Simulation summary

According to HSE06+D3, β-CdTeO3 (Pnma) has a theoretical band-gap energy of 3.83 eV. Measurements on CdTeO3 (phase not stated) find a band gap of 3.9 eV (direct).
At the BLYP level, Zn3P2S8 (P-4n2, #118) shows a theoretical minimum vertical gap between the valence and conduction bands of 2.04 eV. As measured, it has a band gap of 3.12 eV (optical).
At the PBE+D3 level, monoclinic Sr2CaWO6 shows a theoretical band-gap energy of 3.18 eV. In the lab, it shows a band gap of 3.6 eV (powder, diffuse reflectance).
At the r2SCAN+D4 level, rutile MgF2 shows a cell volume per atom of 10.8 Å^3/atom. In the lab, it shows a volume of 10.73 Å³/atom (diffraction).